Compound & Space group & Case & lab value & Functional & Remark & Result \\
\hline
hexagonal Cu2 Ta1 Ti1 & P-6m2 & - & - & PBEsol & - & bulk modulus 151 GPa \\
Ga & Cmce & +0.5% uniaxial strain along [100] & unstrained Ga (Cmce): band gap 0 eV (a metal, no gap) & revPBE+D3(BJ) & - & calculated band gap 0.00 eV \\
Pt & - & - & Poisson's ratio 0.39 (298 K), longitudinal speed of sound 4.15 km/s, transverse speed of sound 1.67 km/s (polycrystal, 293 K), Debye temperature 240 K (fcc) & PBEsol & - & Poisson's ratio (Hill average) 0.394; longitudinal speed of sound in a polycrystal 4.190 km/s; transverse speed of sound in a polycrystal 1.752 km/s; elastic Debye temperature 239.2 K \\
B11 ZrAg & P4/nmm & - & - & PBEsol & - & resistivity times mean free path, ρλ (in the basal plane) 11.48 10⁻¹⁶ Ω m²; resistivity times mean free path, ρλ (along c) 15.12 10⁻¹⁶ Ω m² \\
tetragonal Ag1 Ir2 Ni1 & P4/mmm & - & - & PET-OMat-S (machine-learned potential) & - & elastic constant C44 105.1 GPa; Poisson's ratio (Hill average) 0.339; longitudinal speed of sound in a polycrystal 4.529 km/s; transverse speed of sound in a polycrystal 2.237 km/s; elastic Debye temperature 307.9 K \\
cubic Ca1 F3 K1 & Pm-3m & - & - & PBEsol & without LO-TO splitting & top optical phonon 429 cm⁻¹ \\
2H-SiC & - & - & volume 10.34 Å³/atom (diffraction) & PET-OMat-S+D3(BJ) (machine-learned potential) & - & volume 10.3 Å³ per atom \\
cubic Br3 Cu4 I1 & P-43m & - & - & PBEsol & - & volume 22.9 Å³ per atom \\